{"compound": "NbV4Ni", "space_group": "F-43m", "method": "optPBE-vdW", "calculated band gap [eV]": 0.00}
{"compound": "YAl2", "space_group": "Fd-3m", "experiment": "band gap 0 eV (a metal, no gap)", "method": "DFT-r2SCAN", "calculated band gap [eV]": 0.00}
{"compound": "tetragonal yttrium zirconium nitride (Y₄ZrN₅)", "space_group": "I4/m", "method": "r²SCAN+SOC", "calculated band gap [eV]": 0.00}
{"compound": "tetragonal intermetallic MoRh₆Sn", "space_group": "P4/mmm", "method": "DFT (LDA)", "calculated band gap [eV]": 0.00}
{"compound": "CdAg4As2", "space_group": "R-3m", "method": "DFT (LDA)", "calculated band gap [eV]": 0.00}
{"compound": "monoclinic potassium tetratitanate (K₂Ti₄O₉)", "space_group": "C2/m", "experiment": "band gap 3.54 eV (optical absorption edge)", "method": "DD-RSH-CAM", "calculated band gap [eV]": 6.63}
{"compound": "half-Heusler TiPtGe", "space_group": "F4̄3m", "system": "+2.4% equibiaxial strain in (110)", "method": "DFT-r2SCAN", "calculated band gap [eV]": 0.86}
{"compound": "BiSe2", "space_group": "R-3m", "method": "DFT-r2SCAN", "calculated band gap [eV]": 0.00}
{"compound": "tetragonal intermetallic Ca₂Au₄AgSn₃", "space_group": "P4̄m2", "system": "lattice fixed to that of Sr₂Au₄AgSn₃", "method": "DFT-PBEsol", "calculated band gap [eV]": 0.00}
{"compound": "SrCaPd2Al4Si2", "space_group": "C2", "system": "-2.4% biaxial strain in the (100) plane", "method": "DFT-HSE06", "calculated band gap [eV]": 0.00}
{"compound": "orthorhombic Rb₂Cu₂STe", "space_group": "Amm2", "system": "uniaxial [010] strain of -3%", "method": "DD-RSH-CAM", "calculated band gap [eV]": 3.36}
{"compound": "monoclinic strontium tungsten titanium oxide (Sr₂WTiO₆)", "space_group": "C2/m", "method": "HISS", "calculated band gap [eV]": 0.00}
{"compound": "hexagonal intermetallic Ti₂PtPdGa₂", "space_group": "P6̄m2", "method": "HSEsol", "calculated band gap [eV]": 0.00}
{"compound": "trigonal InAl₄BAs₆", "space_group": "P3m1", "method": "revPBE0", "calculated band gap [eV]": 1.05}
{"compound": "monoclinic Cd₄ZnSe₃STe", "space_group": "C2", "system": "Imm2-ordered, unlike-pair fraction 20%", "method": "DFT-HSE06", "calculated band gap [eV]": 1.37}
{"compound": "WP", "space_group": "I41md", "experiment": "WP (Pnma): band gap 0 eV (a metal, no gap)", "method": "HISS+SOC", "calculated band gap [eV]": 0.00}